Calculated properties

Crystal & Symmetry & Case & Method & Computed band gap E$_g$ [eV] & measured \\
\hline
Ti$_2$TaZrSi$_4$ & Pmmm, orthorhombic & - & DFT (LDA) & 0.0 & - \\
Zn$_3$MgO$_4$ & Cm, monoclinic & - & DFT-PBE & 1.3 & Zn3MgO4 (alloy, P63mc): band gap = 3.83 eV (film, optical absorption) \\
Li$_2$NaF$_3$ & P2$_1$/m, monoclinic & - & HSE06@PBE & 9.7 & - \\
Bi$_2$PbTe$_4$ & I$\bar{4}$m2, tetragonal & at 6 GPa & DFT-HSE06 & 0.0 & Bi2PbTe4 (phase not stated) at ambient pressure: band gap = 0.2 eV (approximate) \\